Computed values

Task: estimate the PBE0 result for SnGeSi<sub>4</sub> (I-4m2) (superlattice with a 1 + 1 repeat).
Answer: computed band gap 1.60 eV

Q: What does HSE06@PBE give for low-cristobalite AlPO<sub>4</sub> (C222<sub>1</sub>)?
A: The computed band gap is 7.55 eV.
Measurements on AlPO4 (phase not stated) find an optical gap of 8.1 eV.

Q: What does HSE06 hybrid DFT give for an isolated sheet of ScSbTe<sub>3</sub> (bilayer, 180° twist, Te on top of Sb) (remark: doubtful: the step to a band edge, which was taken from another method's bands, may not hold here)?
A: The computed band gap is 0.28 eV.

Q: What does r2SCAN+rVV10 give for FePtPdNi (Pmmm)?
A: The computed band gap is 0.00 eV.

Task: estimate the DFT-LDA result for SSe₂Sn₂Te (Cm) (1 + 1 superlattice).
Answer: computed band gap 0.00 eV

Task: estimate the r2SCAN meta-GGA result for Ga2InN3 (P3m1).
Answer: computed band gap 0.84 eV

Q: What does DFT (PBEsol) give for CoPd (P-3m1) (superlattice with a 2 + 2 repeat)?
A: The computed band gap is 0.00 eV.
In experiments on Pd0.5Co0.5 (alloy), the band gap is 0 eV (metallic, no gap).

Task: estimate the DFT-LDA result for AgGaSeS (P-4) (superlattice with a 2 + 2 repeat).
Answer: computed band gap 0.46 eV
In experiments on AgGaSeS (alloy, I-42d), the band gap is 2.33 eV (nanostructure, UV-vis absorption edge extrapolation).

Q: What does PBEsol+D3(BJ) give for SrMgF4 (P4/mmm)?
A: The computed band gap is 5.67 eV.

Task: estimate the HSE06@PBE result for In<sub>3</sub>GaTe<sub>2</sub>Se<sub>2</sub> (P3m1) (remark: doubtful: a single step from semilocal orbitals may not be sound here).
Answer: computed band gap 0.34 eV

Task: estimate the DFT (PBE) result for GaN.
Answer: computed band gap 1.74 eV
When it is measured, the band gap is 3.44 eV (wurtzite, 300 K).

Task: estimate the DFT-LDA result for PdNiGeSi (Pmm2).
Answer: computed band gap 0.00 eV

Task: estimate the DFT (PBE) result for an isolated sheet of NiBr<sub>2</sub>.
Answer: computed band gap 0.81 eV

Q: What does HSE06@PBE give for AgTaO3 (Pm-3m)?
A: The computed band gap is 3.36 eV.

Q: What does DFT (PBE) give for a sheet of InS?
A: The computed band gap is 1.87 eV.

Task: estimate the PBE0@PBE result for ZnCdHg2S4 (Pm) (3 + 3 superlattice) (remark: doubtful: differences from other cells or methods may come from unequal k-meshes, smearings or other settings).
Answer: computed band gap 2.03 eV